Computed values

The (001) surface of BaH4O2Br2 in C2/c (15.2 Å film) was studied in HSE12s, where its E$_{vac}$ − E$_{CBM}$ equals 1.64 eV.
S substituting for As (next to 1 Al and 3 Ga) in Ga2Al2N3As in P1 (1 in 4) was studied in r²SCAN, where its substitution energy equals -0.95 eV.
The (11-20) facet of PtLa$_2$Ba in R-3m, no. 166 (10.6 Å film) was studied in HSE06, where its electron work function equals 2.65 eV.
Ca-site K (KCa) in BiCuCaBaO$_5$ in P4mm, no. 99 (1 in 4) was studied in GAM (remark: doubtful), where its net spin magnetization integrated over the cell equals 0.518 μ_B.
Within PBEsol, β-Ti is found to have a volume of 16.5 A^3/atom. In the lab, it shows a volume of 17.68 Å³/atom (298 K, diffraction).
P substituting for Te (site 1 of 6) in TiMo3Se2Te6 in P3m1 (1 in 18) was studied in r²SCAN, where its mean density of states in a window of roughly ±0.4 eV centred on E$_F$ equals 0.313 states/eV per atom.
Al4CO4 in Cmc21 was studied in GW (G0W0@r²SCAN), where its calculated largest spacing between adjacent energy levels near the Fermi level equals 5.941 eV and its calculated E$_{gap}$ (HOMO-LUMO) equals 5.941 eV.
The (10-10) facet of Mo$_2$FeRbO$_8$ in P-3, no. 147 (4.9 Å film) was studied in PBEsol (remark: not the ground state), where its surface energy per unit area equals 0.32 J m⁻².
Within r²SCAN+D3(BJ), Ru-site Zn (ZnRu) in RuB$_2$ in Pmmn, no. 59 (1 in 8) is found to have a mean density of states in a window of roughly ±0.4 eV centred on E$_F$ of 0.242 states/eV per atom.
Li3WO3F3 in R3 was studied in r²SCANh, where its calculated electronic band gap equals 5.97 eV.
Within r²SCAN, the (110) surface of HfVAu4 in P4/mmm (9.8 Å film) (remark: doubtful) is found to have a surface energy per unit area of 1.20 J m⁻².
Within PBEsol, the (10-10) surface of Hf2Mn3Ge in P63/mmc (8.5 Å film) is found to have an electron work function of 4.18 eV.
Neutral antisite Cd on the Mg sublattice (CdMg) in ZnCdMgO$_3$ in C2/m, no. 12 (36-atom cell, from the pure elements) was studied in PBEsol, where its defect formation energy equals 3.35 eV.
As-site Si (SiAs) (site 1 of 2) in CaAsSe$_3$ in P1, no. 1 (1 in 6) was studied in DD-r²SCANH, where its calculated E$_{gap}$ (HOMO-LUMO) equals 1.318 eV, its net spin magnetization integrated over the cell equals 1 μ_B and its highest spin moment of any atom equals 0.215 μ_B.
The (0 1 0) facet of SnPbSSe in Cm, no. 8 (18.8 Å film) was studied in LDA (remark: doubtful: it includes the strain energy of another functional's geometry), where its surface energy per unit area equals 0.44 J m⁻².
Within HSE06, the (10-10) surface of SrAl in P63/mmc (7.7 Å film) (remark: doubtful: it includes the strain energy of another functional's geometry) is found to have a surface energy per unit area of 0.85 J m⁻².
A (111) film of MoO2 (about 8 Å thick, with Se for the outermost O) was studied in PBEsol+SOC, where its calculated electronic band gap equals 0.00 eV.
A neutral Cd vacancy defect (VCd) (site 5 of 6) in ZnCd$_6$Te$_7$ in R3m, no. 160 (42-atom cell) was studied in r²SCAN, where its calculated E$_{gap}$ (HOMO-LUMO) equals 0.000 eV.
Ba$_2$SiO$_2$S$_2$ in P2$_1$/m, no. 11 was studied in r²SCAN+D4, where its E$_{form}$ equals -2.63 eV per atom.
Within vdW-DF, the (1 1 0) facet of ZnLa$_8$ in I4/mmm, no. 139 (22.6 Å film) is found to have an electron work function of 1.98 eV.
Ga-site Zn (ZnGa) (5-fold site) in Ga$_6$NiCa in P4/mmm, no. 123 (1 in 24) was studied in LDA (remark: doubtful: it includes the strain energy of another functional's geometry), where its substitution energy equals 0.03 eV.
Within r²SCAN+rVV10, Cu-site Zn (ZnCu) (next to 1 Co, 1 Cu and 6 Sn) in Sn$_6$Cu$_3$Au$_2$Co in P3m1, no. 156 (1 in 9) is found to have a mean density of states in a window of roughly ±0.4 eV centred on E$_F$ of 0.415 states/eV per atom.
Within HSEsol+SOC, Pb6S5Te in P2/m (remark: doubtful: the gap is so narrow that the bands may be crossed or inverted) is found to have a calculated electronic band gap of 0.06 eV.
The (1 1 0) facet of ZrTl$_2$Br$_6$ in C2/m, no. 12 (11.9 Å film) was studied in LDA (remark: doubtful: the cells may differ in a second way, such as a distortion that only some of them made, so their differences needn't come from the stated change), where its IP equals 6.67 eV.
Within r²SCAN+SOC, Ge-site Si (SiGe) (next to 5 Ge, 2 Mo and 3 W) in ordered W$_{0.2}$Mo$_{0.8}$Ge$_2$ in Fmmm, no. 69 (1 in 30) (remark: doubtful: it includes the strain energy of another functional's geometry) is found to have a substitution energy of -0.48 eV.
Within vdW-DF-cx, Pt8Te3Se5 in Cm (remark: doubtful: it includes the strain energy of another functional's geometry) is found to have a PtTe–PtSe mixing energy (R-3m endmembers as reference) of -0.268 meV atom⁻¹.
Within PBEsol, the (0 1 0) facet of Rh$_2$Ta in Cmcm, no. 63 (11.9 Å film) is found to have a mean density of states in a window of roughly ±0.2 eV centred on E$_F$ of 0.761 states/eV per atom.
The (1 1 0) facet of ZnRhSc$_2$ in Fm-3m, no. 225 (4.6 Å film) was studied in r²SCAN, where its electron work function equals 3.40 eV.
A neutral Cl vacancy defect (VCl) in PbCs$_2$Cl$_6$ in P-3, no. 147 (27-atom cell, from the pure elements) was studied in MACE-MPA-0 (machine-learned potential), where its defect formation energy equals 0.97 eV.
Al$_3$CuRu in I4mm, no. 107 was studied in PBEsol, where its min. optical phonon freq. at Γ (imag. as negative) equals 139.7 cm⁻¹.
Within HSE06, the (1 1 0) facet of CuRuNb in I4mm, no. 107 (6.8 Å film) (remark: doubtful: it includes the strain energy of another functional's geometry) is found to have a surface energy per unit area of 2.30 J m⁻².
A neutral Pt vacancy defect (VPt) in SnPtHf$_6$ in Pm-3, no. 200 (32-atom cell) was studied in r²SCAN, where its mean outward relaxation of the nearest neighbours around the defect equals 0.084 Å and its maximum atomic displacement in the host lattice equals 0.089 Å.